Ca4 La1 (space group R-3m)
functional: PBEsol
remark: without LO-TO splitting
ω_max(Γ): 154 cm^-1

γ-nickel, substitutional Nb, 1 in 27
functional: r²SCAN+rVV10
DOS near EF (about ±0.4 eV): 1.112 states/eV per atom
electron spin polarization in an energy window around EF: -70.17 %
maximum spin magnetic moment on a single atom: 0.843 Bohr magnetons

Li3 Ni2 O6 Sb1 (space group C2/m)
functional: HISS
maximum spin magnetic moment on a single atom: 1.754 Bohr magnetons
experiment: ordered moment 1.62 μB (for Ni, at a low temperature, by neutron diffraction, on a powder)

Bi4 La2 Rh1 (space group P-4m2), neutral native La interstitial, 28-atom cell
functional: BEEF-vdW
DOS near EF (about ±0.4 eV): 0.604 states/eV per atom

Au7 Cu2(10-10) slab (space group P-62m), 6.7 Å film
functional: BEEF-vdW
remark: doubtful
electron work function: 5.29 eV

Mo3 N4 Ti1 (space group P63/mmc)
functional: PBEsol
second-order elastic constant C33: 823.0 GPa
second-order elastic constant C44: 261.1 GPa
VRH Poisson's ratio: 0.265

Ge1 La3 N1 (space group C2/m), neutral La vacancy (14-fold site), 30-atom cell
functional: HSEsol
DOS near EF (about ±0.4 eV): 0.562 states/eV per atom

Ga1 Mn2 Mo1(110) slab (space group Fm-3m), 4.1 Å film
functional: PBEsol
remark: doubtful
surface energy: 2.30 J/m2

Ni5 Pd1 Se5 Te3 (space group Cm)
functional: MACE-MPA-0 (machine-learned potential)
bulk elastic modulus: 86 GPa

In1 La1 Sc1(001) slab (space group P4/nmm), 7.8 Å film
functional: r²SCAN+SOC
calculated band gap Eg: 0.00 eV

Co2 Sn4 Zn1(10-11) slab (space group R-3m), 3.6 Å film
functional: PBEsol
surface energy: 0.96 J/m2

Ba2 O6 Re1 Sr1(010) slab (space group C2/m), 6.0 Å film
functional: r²SCAN
electron work function: 1.99 eV